First-principles data

| compound | space group | system | method | result | experiment |
|---|---|---|---|---|---|
| AlBN₂ | Cm | V_N (q = 0) center (site 3 of 4), (001) biaxial strain ε = -0.5% (indexed on the ordered crystal's axes), 32 atoms per cell, elemental reference states | PBE | formation energy 5.10 eV | - |
| NaRbHI | P4mm | (110) surface plane, 12.3 Å thick | PBE | ionization potential 4.68 eV | - |
| MoW₃Se₄Te₂S₂ | Pm | - | PET-OMat-S+D3(BJ) (machine-learned potential) | bulk modulus 58 GPa | - |
| In₂MnO₄ | I4₁/amd | Br_O center, 1 in every 16 substituted | r2SCAN | lattice constant a 6.492 Å; lattice constant c 9.180 Å; mean distance from the doped site to its 4 nearest neighbours 2.697 Å; change in volume per atom 5.053 % | - |
| IrRu | P-6m2 | (11-20) surface plane, 5.4 Å thick | PBEsol | mean distance to the nearest neighbour 2.554 Å; distance between the film's outermost nuclei 3.837 Å; shortest distance between two atoms 2.545 Å | - |
| Al₄RuMo | Cmmm | In_Al center (next to 9 Al, 2 Mo and 3 Ru), 1 in every 24 substituted | PBE | substitution energy 1.35 eV | - |
| TiNbCa₂O₆ | P4/mmm | - | SevenNet-l3i5 (machine-learned potential) | formation energy -2.86 eV/atom | - |
| L10 NiFe | - | - | r2SCAN | magnetic moment 1.72 μB/atom | Fe0.5Ni0.5 (alloy, Fm-3m): saturation moment per atom 1.69 μB (experimental value quoted from Swartzendruber et al.) |